Calculated properties

| Crystal | Symmetry | Case | Theory | Computed min. direct gap [eV] | observed |
|---|---|---|---|---|---|
| trigonal RbAg2SbS4 | P3221 | - | PBE0 | 2.64 | - |
| tetragonal ZnBr2 | I41/acd | - | DFT (r2SCAN) | 3.97 | - |
| orthorhombic BiSeI | Pnma | at the r2SCAN+rVV10 geometry | QSGW | 2.64 | BiSeI (Pnma): smallest direct gap = 1.39 eV (film, room-temperature photoluminescence peak) |
| hexagonal LaBr3 | - | - | HSEsol | 4.56 | band gap = 5.3 eV |
| cubic Be3Mn4Si3O12S | P-43n | - | revTPSS | 2.81 | - |
| 2H-SnS2 | P-3m1 | at the r2SCAN+rVV10 geometry | HISS | 3.07 | smallest direct gap = 2.88 eV (CdI2 type, single crystal, forbidden direct transitions, optical absorption) |
| monoclinic AuTeI | P21/c | at the r2SCAN+rVV10 geometry | G0W0 from r²SCAN | 1.63 | optical gap = 0.9 eV (approximate value, spectral reflectance) |
| Cs2Hg3S4 | Ibam | - | RPBE | 1.89 | band gap = 2.8 eV |